Simulation summary

- tetragonal BScN₂ (space group P4̄m2): SCAN hole mass (harmonic mean over directions) 1.307 m_e
- trigonal WSSe (space group P3̄m1): PBE+D3(BJ) shear modulus (Hill average) 46.58 GPa, Young's modulus (Hill average) 111.6 GPa, elastic constant C11 226.2 GPa, elastic constant C12 43.98 GPa, elastic constant C13 11.96 GPa
- monoclinic ordered Mg₀.₅Zn₀.₅SiO₃ (space group C2/c), applied [100]–[010] shear of +2.25%: DFT (r2SCAN) electron effective mass 0.47 m_e
- Ga4P3As (space group Amm2), +2.25% uniaxial strain along [100]: DFT (PBEsol) lattice constant a 3.974 Å, lattice constant b 7.766 Å, lattice constant c 10.87 Å, density 4.424 g/cm³, mean distance to the nearest neighbour 2.368 Å, shortest distance from P to its first shell of neighbours 2.352 Å
- tetragonal ordered Mg₀.₅Zn₀.₅O (space group P4̄m2), applied [100]–[001] shear of +3%: rigid-ion Morse (force field) energy relative to the unstrained cell 2.092 meV/atom, shear stress 1.883 GPa
- CaMg₂Br₆, 2D sheet: hybrid DFT (HSE06) computed band gap 5.89 eV
- CsHgSbSe3 (space group Cmc21), -1% biaxial strain in the (100) plane: PBE0@PBE computed band gap 2.22 eV [lab value: unstrained CsHgSbSe3 (orthorhombic): band gap 1.65 eV]
- monoclinic ordered Si₀.₃₇₅Ge₀.₆₂₅ (space group Pm): DFT (PBEsol) formation energy 0.03 eV/atom
- hexagonal MoReSe₄ (space group P6̄m2), under 2 GPa pressure: PBE+D3(BJ) lattice constant a 3.231 Å, lattice constant c 12.44 Å, density 8.828 g/cm³, mean distance to the nearest neighbour 2.521 Å
- orthorhombic ordered Sn₁.₅Ge₂.₅C (space group Imm2): MACE-MPA-0 (machine-learned potential) shear modulus (Hill average) 20.74 GPa, Young's modulus (Hill average) 56.73 GPa, Poisson's ratio (Hill average) 0.368, Vickers hardness (empirical estimate) 3.132 GPa, longitudinal speed of sound in a polycrystal 4.140 km/s, transverse speed of sound in a polycrystal 1.894 km/s
- monoclinic PbSiCl₆ (space group C2), -1.2% axial strain in the [100] direction: MACE-MPA-0+D3(BJ) (machine-learned potential) volume 29.0 Å³/atom
- Pt (space group Fm-3m), +1.6% biaxial strain in the (001) plane: DFT (PBE) volume 15.7 Å³/atom [lab value: unstrained Pt (Fm-3m): volume 15.08 Å³/atom (diffraction)]
- trigonal tin dioxide (space group P3₁21), (101̄0)-plane biaxial strain: +1%, cell clamped out of plane: DFT-LDA electron effective mass 0.24 m_e [lab value: unstrained SnO2 (P42/mnm): electron mass 0.3 m_e (density-of-states)]
- CoAgNi (space group P3m1), -0.75% uniaxial strain along [0001]: rev-vdW-DF2 (remark: doubtful) volume 12.9 Å³/atom
- alpha-nickel(II) sulfide, (0001)-plane biaxial strain: -2.4%: DFT (PBEsol) volume 12.5 Å³/atom [lab value: unstrained NiS (P63/mmc): volume 13.71 Å³/atom (300 K, diffraction)]
- trigonal ordered Si₀.₅Ge₀.₅ (space group P3m1): DFT (PBEsol) hole mass (harmonic mean over directions) 0.137 m_e
- tetragonal chromium niobate (space group I4̄m2), (001)-plane biaxial strain: +1%: PET-OMat-S (machine-learned potential) volume 12.8 Å³/atom
- hexagonal MgSc₂C₂ (space group P6̄m2), (0001)-plane biaxial strain: +1%: AM05 volume 15.7 Å³/atom
- rhombohedral ordered In₀.₂₅Ga₀.₂₅Sc₀.₅N (space group R3m), (0001)-plane biaxial strain: -3%: DFT (PBE) lattice constant a 3.333 Å, lattice constant c 34.21 Å, density 5.002 g/cm³, mean distance to the nearest neighbour 2.038 Å, shortest distance from Ga to its first shell of neighbours 1.945 Å, longest distance from Ga to its first shell of neighbours 2.027 Å
- trigonal WTiAl₁₀ (space group P312), -2% axial strain in the [0001] direction: DFT (PBEsol) mean transverse strain 0.521 %
- RuIr2Co3 (space group P3m1): LAK magnetic moment 1.01 μB/atom
- SrPbTi2O6 (space group P4/mmm), +1.5% biaxial strain in the (001) plane: DFT (r2SCAN) energy relative to the unstrained cell 5.622 meV/atom, mean in-plane stress, positive in tension 5.128 GPa
- cubic LiIrAl₂ (space group Fm3̄m), in the unit cell of LiIrGa₂: DFT (PBEsol) elastic constant C44 107.8 GPa, Drude plasma energy (mean over directions) 7.030 eV, resistivity times mean free path, ρλ (mean over directions) 8.521 10⁻¹⁶ Ω m², Poisson's ratio (Hill average) 0.294, longitudinal speed of sound in a polycrystal 5.407 km/s, transverse speed of sound in a polycrystal 2.921 km/s
- monoclinic ordered Ge₀.₁₂₅Si₀.₈₇₅ (space group Cm), under 1.5 GPa pressure: PET-MAD-S 1.6 (machine-learned potential) lowest optical phonon at the zone centre (negative if imaginary) 101.0 cm⁻¹
- Cu7VAs4 (space group C2/c): DFT (PBE) lattice constant a 12.76 Å, lattice constant b 5.784 Å, lattice constant c 11.45 Å, β of the conventional cell 116.7 °
- monoclinic Cu₂H₂OS (space group Pm), (001)-plane biaxial strain: -0.8%: MACE-MPA-0 (machine-learned potential) energy relative to the unstrained cell 0.239 meV/atom, mean in-plane stress, positive in tension -0.383 GPa
- monoclinic ordered HfSe₀.₅Te₁.₅ (space group Pm): DFT (PBEsol) formation energy -0.94 eV/atom
- tetragonal ordered Cd₀.₂₅Hg₀.₇₅Cl₂ (space group P4̄2m): PBE+D3(BJ) formation energy -0.76 eV/atom
- WPBr, sheet: DFT (PBEsol) (remark: doubtful) electron affinity 5.66 eV
- trigonal ordered Ge₀.₁₂₅Si₀.₈₇₅C (space group P3m1): GFN1-xTB (tight binding) electron effective mass 0.60 m_e
- 18R-zinc sulfide, +1% axial strain in the [0001] direction: DFT (PBEsol) electron effective mass 0.17 m_e [lab value: unstrained ZnS (hexagonal (C6v)): electron mass 0.28 m_e (single crystal)]
- monoclinic Au₇Zn (space group P2/m), +0.75% axial strain in the [010] direction: DFT (PBEsol) lattice constant a 4.901 Å, lattice constant b 2.942 Å, lattice constant c 9.452 Å, density 17.96 g/cm³, mean distance to the nearest neighbour 2.800 Å, shortest distance from Zn to its first shell of neighbours 2.741 Å